DFT results

According to a learned potential, on a structure that the potential relaxed and DFT didn't, Mo2LiN3 (No. 193) has a volume by a learned potential, on a structure that it relaxed and DFT didn't of 9.26 Å³ per atom, a formation energy by a learned potential, on a structure that it relaxed and DFT didn't of -0.635 eV per atom and an energy above rivals by a learned potential, on a structure that it relaxed and DFT didn't of -95 meV per atom.

According to a learned potential, on a structure that the potential relaxed and DFT didn't, MgAgBe4 (F-43m) has a volume by a learned potential, on a structure that it relaxed and DFT didn't of 10.93 Å³ per atom, a formation energy by a learned potential, on a structure that it relaxed and DFT didn't of 0.033 eV per atom and an energy above rivals by a learned potential, on a structure that it relaxed and DFT didn't of 100 meV per atom.

In the lab, GeSe (Pnma) shows a volume of 22.57 Å³/atom (diffraction) and a formation enthalpy of -50.3 kJ/mol (298.15 K). At the a learned potential, on a structure that the potential relaxed and DFT didn't level, GeSe (No. 186) shows a volume by a learned potential, on a structure that it relaxed and DFT didn't of 29.70 Å³ per atom, a formation energy by a learned potential, on a structure that it relaxed and DFT didn't of -0.132 eV per atom and an energy above rivals by a learned potential, on a structure that it relaxed and DFT didn't of 120 meV per atom.

At the a learned potential, on a structure that the potential relaxed and DFT didn't level, TcReTl2S4 (No. 148) shows a volume by a learned potential, on a structure that it relaxed and DFT didn't of 22.44 Å³ per atom, a formation energy by a learned potential, on a structure that it relaxed and DFT didn't of -0.520 eV per atom and an energy above rivals by a learned potential, on a structure that it relaxed and DFT didn't of 9 meV per atom.

At the a learned potential, on a structure that the potential relaxed and DFT didn't level, AgRh3RuZr4Sb4 (No. 215) shows a volume by a learned potential, on a structure that it relaxed and DFT didn't of 19.61 Å³ per atom, a formation energy by a learned potential, on a structure that it relaxed and DFT didn't of -0.824 eV per atom and an energy above rivals by a learned potential, on a structure that it relaxed and DFT didn't of 103 meV per atom.

According to a learned potential, on a structure that the potential relaxed and DFT didn't, AuSr3Si3 (No. 12) has a volume by a learned potential, on a structure that it relaxed and DFT didn't of 25.93 Å³ per atom, a formation energy by a learned potential, on a structure that it relaxed and DFT didn't of -0.573 eV per atom and an energy above rivals by a learned potential, on a structure that it relaxed and DFT didn't of 11 meV per atom.

At the a learned potential, on a structure that the potential relaxed and DFT didn't level, BeRu2V2Ge4As4 (No. 64) shows a volume by a learned potential, on a structure that it relaxed and DFT didn't of 15.81 Å³ per atom, a formation energy by a learned potential, on a structure that it relaxed and DFT didn't of -0.036 eV per atom and an energy above rivals by a learned potential, on a structure that it relaxed and DFT didn't of 378 meV per atom.

At the a learned potential, on a structure that the potential relaxed and DFT didn't level, InPt5Ge2 (No. 140) shows a volume by a learned potential, on a structure that it relaxed and DFT didn't of 15.57 Å³ per atom, a formation energy by a learned potential, on a structure that it relaxed and DFT didn't of -0.294 eV per atom and an energy above rivals by a learned potential, on a structure that it relaxed and DFT didn't of 150 meV per atom.

According to a learned potential, on a structure that the potential relaxed and DFT didn't, GaNi2Ti3 (No. 227) has a volume by a learned potential, on a structure that it relaxed and DFT didn't of 14.31 Å³ per atom, a formation energy by a learned potential, on a structure that it relaxed and DFT didn't of -0.409 eV per atom and an energy above rivals by a learned potential, on a structure that it relaxed and DFT didn't of 3 meV per atom.

According to a learned potential, on a structure that the potential relaxed and DFT didn't, AlK5O4 (No. 61) has a volume by a learned potential, on a structure that it relaxed and DFT didn't of 18.15 Å³ per atom, a formation energy by a learned potential, on a structure that it relaxed and DFT didn't of -1.906 eV per atom and an energy above rivals by a learned potential, on a structure that it relaxed and DFT didn't of 51 meV per atom.

According to a learned potential, on a structure that the potential relaxed and DFT didn't, InNb2Zr2 (No. 129) has a volume by a learned potential, on a structure that it relaxed and DFT didn't of 20.43 Å³ per atom, a formation energy by a learned potential, on a structure that it relaxed and DFT didn't of -0.153 eV per atom and an energy above rivals by a learned potential, on a structure that it relaxed and DFT didn't of 48 meV per atom.

At the a learned potential, on a structure that the potential relaxed and DFT didn't level, Hf2Nb2In (I4/mmm) shows a volume by a learned potential, on a structure that it relaxed and DFT didn't of 20.07 Å³ per atom, a formation energy by a learned potential, on a structure that it relaxed and DFT didn't of -0.144 eV per atom and an energy above rivals by a learned potential, on a structure that it relaxed and DFT didn't of -3 meV per atom.

According to a learned potential, on a structure that the potential relaxed and DFT didn't, LiN (No. 62) has a volume by a learned potential, on a structure that it relaxed and DFT didn't of 8.42 Å³ per atom, a formation energy by a learned potential, on a structure that it relaxed and DFT didn't of -0.252 eV per atom and an energy above rivals by a learned potential, on a structure that it relaxed and DFT didn't of 61 meV per atom.

According to a learned potential, on a structure that the potential relaxed and DFT didn't, Be4Cu4Ni (No. 139) has a volume by a learned potential, on a structure that it relaxed and DFT didn't of 9.75 Å³ per atom, a formation energy by a learned potential, on a structure that it relaxed and DFT didn't of -0.080 eV per atom and an energy above rivals by a learned potential, on a structure that it relaxed and DFT didn't of 74 meV per atom.

According to a learned potential, on a structure that the potential relaxed and DFT didn't, CaHoRuH6 (F-43m) has a volume by a learned potential, on a structure that it relaxed and DFT didn't of 9.73 Å³ per atom, a formation energy by a learned potential, on a structure that it relaxed and DFT didn't of -0.571 eV per atom and an energy above rivals by a learned potential, on a structure that it relaxed and DFT didn't of 52 meV per atom.

According to a learned potential, on a structure that the potential relaxed and DFT didn't, Sn3CuPt2Zr3 (No. 156) has a volume by a learned potential, on a structure that it relaxed and DFT didn't of 20.63 Å³ per atom, a formation energy by a learned potential, on a structure that it relaxed and DFT didn't of -0.823 eV per atom and an energy above rivals by a learned potential, on a structure that it relaxed and DFT didn't of 69 meV per atom.

According to a learned potential, on a structure that the potential relaxed and DFT didn't, Ta6AlSn (Pm-3) has a volume by a learned potential, on a structure that it relaxed and DFT didn't of 17.86 Å³ per atom, a formation energy by a learned potential, on a structure that it relaxed and DFT didn't of -0.119 eV per atom and an energy above rivals by a learned potential, on a structure that it relaxed and DFT didn't of 56 meV per atom.

According to a learned potential, on a structure that the potential relaxed and DFT didn't, Nb13ZrSc (No. 107) has a volume by a learned potential, on a structure that it relaxed and DFT didn't of 18.59 Å³ per atom, a formation energy by a learned potential, on a structure that it relaxed and DFT didn't of 0.034 eV per atom and an energy above rivals by a learned potential, on a structure that it relaxed and DFT didn't of 37 meV per atom.

According to a learned potential, on a structure that the potential relaxed and DFT didn't, NbTiN2 (No. 141) has a volume by a learned potential, on a structure that it relaxed and DFT didn't of 9.99 Å³ per atom, a formation energy by a learned potential, on a structure that it relaxed and DFT didn't of -1.450 eV per atom and an energy above rivals by a learned potential, on a structure that it relaxed and DFT didn't of 85 meV per atom.

At the a learned potential, on a structure that the potential relaxed and DFT didn't level, KVS3 (P63/mmc) shows a volume by a learned potential, on a structure that it relaxed and DFT didn't of 21.51 Å³ per atom, a formation energy by a learned potential, on a structure that it relaxed and DFT didn't of -0.934 eV per atom and an energy above rivals by a learned potential, on a structure that it relaxed and DFT didn't of 154 meV per atom.

At the a learned potential, on a structure that the potential relaxed and DFT didn't level, TcGe2 (No. 180) shows a volume by a learned potential, on a structure that it relaxed and DFT didn't of 14.64 Å³ per atom, a formation energy by a learned potential, on a structure that it relaxed and DFT didn't of 0.009 eV per atom and an energy above rivals by a learned potential, on a structure that it relaxed and DFT didn't of 274 meV per atom.

According to a learned potential, on a structure that the potential relaxed and DFT didn't, RhNiLaBaC4 (No. 76) has a volume by a learned potential, on a structure that it relaxed and DFT didn't of 15.09 Å³ per atom, a formation energy by a learned potential, on a structure that it relaxed and DFT didn't of -0.234 eV per atom and an energy above rivals by a learned potential, on a structure that it relaxed and DFT didn't of 77 meV per atom.

According to a learned potential, on a structure that the potential relaxed and DFT didn't, CuSr2SiS (No. 194) has a volume by a learned potential, on a structure that it relaxed and DFT didn't of 24.17 Å³ per atom, a formation energy by a learned potential, on a structure that it relaxed and DFT didn't of -1.167 eV per atom and an energy above rivals by a learned potential, on a structure that it relaxed and DFT didn't of 43 meV per atom.

According to a learned potential, on a structure that the potential relaxed and DFT didn't, Y6C17 (P-3) has a volume by a learned potential, on a structure that it relaxed and DFT didn't of 11.66 Å³ per atom, a formation energy by a learned potential, on a structure that it relaxed and DFT didn't of -0.246 eV per atom and an energy above rivals by a learned potential, on a structure that it relaxed and DFT didn't of 75 meV per atom.

At the a learned potential, on a structure that the potential relaxed and DFT didn't level, ZrRuTe (Pnma) shows a volume by a learned potential, on a structure that it relaxed and DFT didn't of 20.37 Å³ per atom, a formation energy by a learned potential, on a structure that it relaxed and DFT didn't of -0.683 eV per atom and an energy above rivals by a learned potential, on a structure that it relaxed and DFT didn't of 97 meV per atom.

At the a learned potential, on a structure that the potential relaxed and DFT didn't level, AgSc5Se8 (F-43m) shows a volume by a learned potential, on a structure that it relaxed and DFT didn't of 24.81 Å³ per atom, a formation energy by a learned potential, on a structure that it relaxed and DFT didn't of -1.701 eV per atom and an energy above rivals by a learned potential, on a structure that it relaxed and DFT didn't of 58 meV per atom.

At the a learned potential, on a structure that the potential relaxed and DFT didn't level, In2Cu3Eu (No. 191) shows a volume by a learned potential, on a structure that it relaxed and DFT didn't of 19.06 Å³ per atom, a formation energy by a learned potential, on a structure that it relaxed and DFT didn't of -0.210 eV per atom and an energy above rivals by a learned potential, on a structure that it relaxed and DFT didn't of 90 meV per atom.

According to a learned potential, on a structure that the potential relaxed and DFT didn't, AlIn3Ho5 (No. 193) has a volume by a learned potential, on a structure that it relaxed and DFT didn't of 25.75 Å³ per atom, a formation energy by a learned potential, on a structure that it relaxed and DFT didn't of -0.485 eV per atom and an energy above rivals by a learned potential, on a structure that it relaxed and DFT didn't of 26 meV per atom.

According to a learned potential, on a structure that the potential relaxed and DFT didn't, Al2Pt2GeO6H (No. 156) has a volume by a learned potential, on a structure that it relaxed and DFT didn't of 10.01 Å³ per atom, a formation energy by a learned potential, on a structure that it relaxed and DFT didn't of -1.850 eV per atom and an energy above rivals by a learned potential, on a structure that it relaxed and DFT didn't of 300 meV per atom.

At the a learned potential, on a structure that the potential relaxed and DFT didn't level, Zn3Au2 (No. 164) shows a volume by a learned potential, on a structure that it relaxed and DFT didn't of 16.99 Å³ per atom, a formation energy by a learned potential, on a structure that it relaxed and DFT didn't of -0.215 eV per atom and an energy above rivals by a learned potential, on a structure that it relaxed and DFT didn't of 30 meV per atom.

According to a learned potential, on a structure that the potential relaxed and DFT didn't, Sc3Al8ZrTe16 (P-3m1) has a volume by a learned potential, on a structure that it relaxed and DFT didn't of 29.98 Å³ per atom, a formation energy by a learned potential, on a structure that it relaxed and DFT didn't of -0.719 eV per atom and an energy above rivals by a learned potential, on a structure that it relaxed and DFT didn't of 106 meV per atom.

At the a learned potential, on a structure that the potential relaxed and DFT didn't level, AlLiRbF5 (No. 15) shows a volume by a learned potential, on a structure that it relaxed and DFT didn't of 12.92 Å³ per atom, a formation energy by a learned potential, on a structure that it relaxed and DFT didn't of -3.564 eV per atom and an energy above rivals by a learned potential, on a structure that it relaxed and DFT didn't of 21 meV per atom.